First-principles data

At the HSE06+D3 level, antimonselite (Sb$_{2}$Se$_{3}$) shows a calculated VBM–CBM gap of 1.4 eV. Measurements on it find a band gap of 1.2 eV (orthorhombic, 0 K, approximate).

According to DFT (PBEsol), CsBiTe2 (R-3m) has a calculated VBM–CBM gap of 1.0 eV.

According to B3LYP, SeOF$_{2}$ (P1) (at 1 GPa) has a calculated VBM–CBM gap of 5.3 eV.

At the DFT-LDA level, Li$_{3}$As (Fm$\bar{3}$m) shows a calculated VBM–CBM gap of 1.2 eV.

According to r2SCAN meta-GGA, InSbO3 (R3m) (at 1.5 GPa) has a calculated VBM–CBM gap of 3.6 eV.

At the HSE06 hybrid DFT level, CaS2 (Immm) (on the lattice of BaS2) shows a calculated VBM–CBM gap of 1.8 eV.

At the DFT-LDA level, LaPtAsO$_{6}$ (P312) (on the lattice of LaPtSbO6) shows a calculated VBM–CBM gap of 2.1 eV.

At the r²SCANh level, TiSi$_{4}$C$_{5}$ (I$\bar{4}$) (+1.2% biaxial strain in the (001) plane) shows a calculated VBM–CBM gap of 2.8 eV.

According to HLE17, HfAuAl (F$\bar{4}$3m) (+0.5% biaxial strain in the (001) plane) has a calculated VBM–CBM gap of 0.4 eV.

According to MS-B86bl, TiV$_{5}$Sn$_{2}$ (P$\bar{4}$m2) has a calculated VBM–CBM gap of 0.0 eV.

According to DFT-LDA, Ti$_{5}$Si (Cmmm) has a calculated VBM–CBM gap of 0.0 eV.

At the r2SCAN meta-GGA level, rock-salt ZrN (Fm-3m) (-3% uniaxial strain along [111]) shows a calculated VBM–CBM gap of 0.0 eV. In experiments on unstrained ZrN (Fm-3m), the band gap is 0 eV (a metal, no gap).